First-principles data

Nb2CN [P3m1], -1% uniaxial strain along [1-100] | PET-OMat-S (machine-learned potential) | volume: 13.9 Å³ per atom
Sn2CGe [P-4m2, No. 115] | PBEsol | volume: 21.6 Å³ per atom
ZrO2 [P42/nmc], -2% uniaxial strain along [110] | PET-OMat-S (machine-learned potential) | volume: 11.4 Å³ per atom [experimental value: unstrained ZrO2 (P42/nmc): volume = 11.16 Å³/atom (diffraction)]
SiO2 [P6522], +0.75% uniaxial strain along [0001] | BKS (force field) | volume: 18.2 Å³ per atom [experimental value: unstrained SiO2 (P3121): volume = 12.58 Å³/atom (diffraction)]
Ni4BC [I422, No. 97] | PET-OMat-S (machine-learned potential) | volume: 8.7 Å³ per atom
TaNbCN [P3m1] | PET-OMat-S (machine-learned potential) | volume: 11.3 Å³ per atom
LaTeCl [P4/nmm], -3.6% uniaxial strain along [110] | r2SCAN | volume: 28.2 Å³ per atom
VNb2N3 [C2/m, No. 12] | r2SCAN | volume: 10.1 Å³ per atom
Sc2CuSiN4 [P-6m2, No. 187] | PBE | volume: 11.8 Å³ per atom
WMoSSe3 [Pmn21], -1% biaxial strain in the (010) plane | PET-MAD-S 1.6+D3(BJ) (machine-learned potential) | volume: 19.7 Å³ per atom
MoReS3Te [P3m1, No. 156] | PBE+D3(BJ) | volume: 18.4 Å³ per atom
Hf2ZrO6 [Immm, No. 71] | MACE-MPA-0 (machine-learned potential) | volume: 11.1 Å³ per atom